According to PBEsol, Na₃LiH₄Te₄ (No. 1) has a volume of 28 A^3/atom.
According to PBEsol, HfAuCuAl (No. 216) has an elastic stiffness coefficient c44 of 49.67 GPa, a free-carrier plasma energy averaged over all directions of 5.443 eV, a ρ × λ (directional average) of 13.04 10⁻¹⁶ Ω m², a ν (Hill average) of 0.405, an isotropic aggregate VP of 4.027 km s⁻¹ and a polycrystalline shear wave velocity of 1.607 km s⁻¹.
According to MACE-MPA-0 (machine-learned potential), MgAl₃O (No. 221) has a volume of 15 A^3/atom.
According to rVV10, InGaSb₂Se₂Te₄ (No. 6) has a calculated density of 6.004 g/cm³, an avg. NN distance rNN of 2.858 Å, an a of 7.368 Å, a b-axis lattice constant of 4.160 Å, a c lattice constant of 10.08 Å and a lattice angle β of the conventional cell of 101.1 degrees.
At the optB88-vdW level, Cs₂SeI₄ (No. 139) (-1.2% (001) biaxial strain) shows a volume of 51 A^3/atom.
At the r2SCAN level, ScGaAl₂N₄ (No. 6) (-1.5% biaxial strain parallel to (100), zero out-of-plane strain) shows an avg. NN distance rNN of 1.895 Å, a smallest first-neighbour distance of nitrogen of 1.830 Å and a largest N–ligand distance in the first coordination shell of 2.112 Å.
According to HSE06, CSi3 (P-6m2) (+0.75% biaxial strain in the (0001) plane) has a volume of 15 A^3/atom.
According to HSE06, KCl (No. 194) (remark: without LO-TO splitting) has a highest optical phonon frequency at Γ of 149 1/cm. As measured, KCl (Fm-3m) has a highest zone-centre phonon of 145.4 cm⁻¹.